[HSE06 hybrid DFT] lead metavanadate in C2/m, monoclinic: mean atomic volume = 16.5 Å³ per atom
[HSE06 hybrid DFT] Ag₄Au₂TaNbS₈ in P4̄m2, tetragonal, -2% biaxial strain in the (001) plane: mean atomic volume = 27.1 Å³ per atom
[HSE06 hybrid DFT] CuAgCdSnS₂Se₂ in P1, triclinic: mean atomic volume = 24.7 Å³ per atom
[rSCAN] Al₂NP in R3m, rhombohedral, -3% biaxial strain in the (0001) plane: elastic strain energy = 22.89 meV per atom, average in-plane stress (σxx + σyy)/2 (tensile > 0) = -7.729 GPa
[HSE12s] wolframite indium tantalate in P2/c, monoclinic: theoretical Eg^dir = 5.929 eV
[r2SCAN meta-GGA] ordered ScTe₀.₅S₀.₅ in P6₃/mmc, hexagonal, -3.6% biaxial strain in the (0001) plane, other dimensions held: resistivity ρ at 300 K = 23.0 micro-ohm cm
[r2SCAN+D3(BJ)-ATM] SrCaAlNbO₆ in F4̄3m, cubic: ⟨ε∞⟩ = 4.245, direction-averaged n(0) = 2.060, extraordinary minus ordinary refractive index = 0.000
[r2SCAN meta-GGA] wurtzite AlN in P63mc, +2.25% shear strain between [0001] and [1-100] (remark: without LO-TO splitting): highest Γ-point phonon frequency = 743 cm⁻¹ [measured: AlN (F-43m): highest zone-centre phonon = 646 cm⁻¹ (film, infrared spectroscopic ellipsometry)]
[DFT (PBEsol)] CsK₂As in Fm3̄m, cubic: lowest zone-centre optic mode frequency (negative when imaginary) = 52.76 cm⁻¹
[HSE06 hybrid DFT] RuIr₅ in Cmmm, orthorhombic: theoretical band gap = 0.00 eV
[r2SCAN meta-GGA] SrHfO3 in R3c, on the lattice of CaHfO3: theoretical Eg^dir = 4.849 eV [measured: SrHfO3 (Pnma): band gap = 6.1 eV (film, spectroscopic ellipsometry)]
[mBEEF] L10 IrMn, +1.8% shear strain between [110] and [001]: density of states within about 0.4 eV of the Fermi energy = 1.066 states/eV per atom, largest local magnetic moment (spin contribution) = 3.190 Bohr magnetons, elastic strain energy = 2.153 meV per atom, shear stress = 2.801 GPa